HgCdTe2(11-20) slab (space group P3m1, no. 156), film 11.7 angstroms in thickness; HSE06 hybrid DFT; electron affinity: 4.1 eV
Ni2Pt2GeSi(11-20) slab (space group P3m1, no. 156), film 3.9 angstroms in thickness; DFT (PBEsol); mean distance to the nearest neighbour: 2.325 Å; distance between the film's outermost nuclei: 2.352 Å; shortest distance between two atoms: 2.268 Å
MoWN2(10-10) slab (space group P-3m1, no. 164), film 7.3 angstroms in thickness; r2SCAN+D3(BJ); theoretical band gap: 0.0 eV
PtRu3(111) slab (space group Pm-3m, no. 221), film 4.4 angstroms in thickness; DFT (PBEsol); surface energy: 2.5 J/m²
Bi2CaO4 (space group Imma, no. 74), silicon incorporated on the bismuth sublattice (Si_Bi) (4-fold site), 1 out of 8; r2SCAN meta-GGA; lattice constant a: 6.606 Å; lattice constant b: 7.110 Å; lattice constant c: 9.653 Å; mean distance from the doped site to its 4 nearest neighbours: 1.677 Å; change in volume per atom: -5.025 %
Zr2HfTiO8 (space group Immm); AM05 (remark: doubtful: it includes the strain energy of another functional's geometry); formation energy: -3.3 eV per atom
L12 LaSn3 (space group Pm-3m), (111) surface, 13.7 Å film; PW91 (remark: doubtful: it includes the strain energy of another functional's geometry); surface energy: 0.4 J/m²
AlTa2TiC2 (space group P3m1, no. 156), niobium incorporated on the tantalum sublattice (Nb_Ta) (site 2 of 4), 25% Nb-doped; DFT (PBEsol); lattice constant a: 3.086 Å; lattice constant c: 18.71 Å; mean distance from the doped site to its 3 nearest neighbours: 2.140 Å; change in volume per atom: 0.164 %
Hf2SSe3 (space group Pm, no. 6), 2D sheet, 1-layer; r2SCAN+D3(BJ); theoretical smallest direct gap: 1.083 eV [lab value: bulk Hf2SSe3 (alloy, P-3m1): band gap 1.35 eV (300 K, optical absorption edge)]
AlGa3H12 (space group R-3m); DFT (PBEsol); mean electronic relative permittivity: 5.820; long-wavelength refractive index (mean over directions): 2.413
aluminum(001) slab, film 18.1 angstroms in thickness; DFT (PBEsol); density of states within about 0.2 eV of the Fermi level: 0.398 states/eV per atom
Ti2ZrHfO8 (space group Pm, no. 6), neutral zirconium-on-titanium antisite defect (Zr_Ti) (site 1 of 2), 24-atom supercell, referenced to the pure elements; MACE-MPA-0 (machine-learned potential) (remark: doubtful); formation energy: -0.4 eV
BiRuO3 (space group R3c); MACE-MPA-0 (machine-learned potential); lowest optical phonon at the zone centre (negative if imaginary): 89.59 cm⁻¹
NiFe3Sb3As5 (space group Pm, no. 6); DFT (PBE); density of states within about 0.4 eV of the Fermi level: 0.440 states/eV per atom; spin polarisation near the Fermi level: 5.24 %; largest spin moment on one atom: 0.570 μB; energy of mixing from Fe3NiSb8 and Fe3NiAs8 in the P2/m structure: 45.09 meV/atom
WSTe (space group P-6m2, no. 187), neutral sulfur monovacancy (V_S), 24-atom supercell, referenced to the pure elements; DFT (PBE) (remark: doubtful: it includes the strain energy of another functional's geometry); formation energy: 3.4 eV
W7Mo (space group C2/m), neutral H interstitial, 32-atom cell, Mo-rich; DFT (PBEsol); formation energy: 0.7 eV
boron nitride (space group P-6m2, no. 187), carbon incorporated on the nitrogen sublattice (C_N) (site 2 of 2), 1 out of 18; mBJ; net spin moment of the cell: 1 μB; largest spin moment on one atom: 0.344 μB
Al2Ni3Sb2 (space group Cm, no. 8); PET-OMat-S (machine-learned potential); volume: 16 Å³ per atom
Zn3Si2GeN6 (space group P31m, no. 157); PET-MAD-S 1.6+D3(BJ) (machine-learned potential); formation energy: -0.6 eV per atom
YCu, (110) film, about 7 Å thick, with Sc for the outermost Y; DFT (PBEsol); density of states within about 0.2 eV of the Fermi level: 1.075 states/eV per atom
Zn2HgCd2S5(11-20) slab (space group R3m, no. 160), film 8.1 angstroms in thickness; DFT (PBE); theoretical band gap: 1.5 eV
MgSiP2O8 (space group Amm2), neutral P vacancy (site 2 of 2), 24-atom cell; PBEsol+D3; net spin moment of the cell: 3 μB; largest spin moment on one atom: 0.785 μB
MoWS4 (space group Cm, no. 8), 2D sheet, 2-layer; HSE06@PBE (remark: doubtful); ionization potential: 5.6 eV
SnGe3 (space group Fmm2), neutral Ge vacancy (next to 3 Ge and 1 Sn), 32-atom cell; DFT (PBEsol) (remark: doubtful: a label or description may not fit the structure that was computed); density of states within about 0.4 eV of the Fermi level: 0.224 states/eV per atom
SnGe2Si (space group I2_12_12_1, no. 24); DFT (PBEsol); highest zone-centre vibration of the computed cell: 369.3 cm⁻¹; energy of mixing from Ge3Si and Sn3Si in the P-4m2 structure: 19.89 meV/atom
CuPt-ordered Ga2PAs (space group R3m), (11-20) surface, 8.0 Å film; PBE+D3(BJ) (remark: doubtful: it includes the strain energy of another functional's geometry); surface energy: 0.9 J/m²
Ta2HfSi6 (space group C222, no. 21); r2SCAN meta-GGA; volume: 15 Å³ per atom
ZnMgO2(110) slab (space group P4/mmm, no. 123), film 8.5 angstroms in thickness; PBE+D3 (remark: doubtful: it includes the strain energy of another functional's geometry); surface energy: 1.2 J/m²
TiZrC2 (space group Pmmn, no. 59); DFT (PBEsol); lattice constant a: 3.265 Å; lattice constant b: 4.881 Å; lattice constant c: 5.655 Å; density: 6.010 g/cm³; mean distance to the nearest neighbour: 2.210 Å; shortest distance between two atoms: 2.177 Å
Sn5GeN8 (space group Pm, no. 6); DFT (PBEsol); formation energy: 0.2 eV per atom
zinc chloride (space group R-3m, no. 166), 2D sheet, 2-layer; RPBE+D3+U; theoretical band gap: 5.0 eV
β-silicon nitride, neutral nitrogen monovacancy (V_N) (site 1 of 2), 42-atom supercell; r2SCAN meta-GGA; net spin moment of the cell: 1 μB; largest spin moment on one atom: 0.052 μB